Compound  Space group  System  Method  Remark  Average volume per atom [Å³/atom]  experiment
IrNiAg3Pt2  Cm, #8  -  DFT-PBEsol  -  15  -
ordered Si0.5Ge0.3Sn0.2  Cm, #8  +0.75% uniaxial strain along [001]  GFN1-xTB (tight binding)  -  24  -
Hf6RuTeSe  P-6, #174  -  DFT-HSE06  -  20  -
quaternary Heusler MnFeCoGa  F-43m, #216  -  DFT-PBEsol  -  11  -
CaGa2Se2Te2  Cccm, #66  -  DFT-r2SCAN  -  29  -
Sr2VGeO6  Fm-3m  -  DFT-PBEsol  -  11  -
NaLiBeGeSe4  I-4, #82  +1% uniaxial strain along [001]  DFT (LDA)  -  22  -
SiF4  C2/c  +2% biaxial strain in the (001) plane  rVV10  -  14  unstrained SiF4 (I-43m): volume = 15.83 Å³/atom (diffraction)
SrPbH6  R-3, #148  -  PET-MAD-S 1.6 (machine-learned potential)  -  12  -
ordered Hg0.25Zn0.75S  Amm2, #38  Imm2 order  Stillinger-Weber (force field)  -  21  -
Fe3Co4Pd3  P3m1, #156  -  DFT-PBEsol  -  12  -
MgHg2STe2  Cm  at 0.5 GPa  PET-OMAD-S (machine-learned potential)  -  30  -
CuTi2Sb3  P-4m2, #115  -  WC  -  19  volume = 22.18 Å³/atom (diffraction)
Ni3Al5  C2/m, #12  -3% biaxial strain in the (001) plane  PET-OMat-S (machine-learned potential)  -  13  -
C32H16O6  P21/c, #14  at 2 GPa  PET-OMAD-S+D3(BJ) (machine-learned potential)  -  9  C32H16O6 (P21/c) at ambient pressure: volume = 10.56 Å³/atom (diffraction)
K2NaYCl6  R-3, #148  -  DFT-r2SCAN  -  29  -
sulphur (S)  P3221, #154  at 0.5 GPa  rev-vdW-DF2  -  23  S (Fddd) at ambient pressure: volume = 25.32 Å³/atom (diffraction)
Al3BN2Sb2  Pm, #6  -  rVV10  -  17  -
MgPb4S3Se2  I4/mmm, #139  -  DFT-r2SCAN  -  27  -
La2Ru2GaSi  P4mm, #99  -  DFT-r2SCAN  -  22  -
Pt7Co  I4/mmm, #139  -  DFT-PBEsol  not the ground state  15  -
Hf2TaC2N  Imm2, #44  -  DFT-PBEsol  -  12  -
Pd6NiAl  P4/mmm, #123  -  DFT-r2SCAN  -  14  -
ordered Cs1.5Rb0.5S  P-4m2, #115  -  DFT-r2SCAN  -  44  -
Ti8C2N3  C2/m, #12  at 6 GPa  GFN1-xTB (tight binding)  -  11  -
TaReTe4  Amm2, #38  -  rev-vdW-DF2  -  26  -
LuMn2Sn2  I4/mmm, #139  -3% biaxial strain in the (100) plane  DFT-PBEsol  not the ground state  20  -
SiGe2N4  P21/m, #11  -  PET-OMat-S (machine-learned potential)  -  12  -
davemaoite (calcium metasilicate)  Pm-3m, #221  -  PBEsol+D3  -  9  CaSiO3 (P-1): volume = 12.18 Å³/atom (diffraction)
NbCo4Ga3  I4/mmm, #139  -  PET-OMat-S (machine-learned potential)  -  13  -
LiTiPtGa  F-43m, #216  -  WC  -  14  -
Re3Si2Te6  P-31c, #163  -  DFT-PBEsol  -  23  -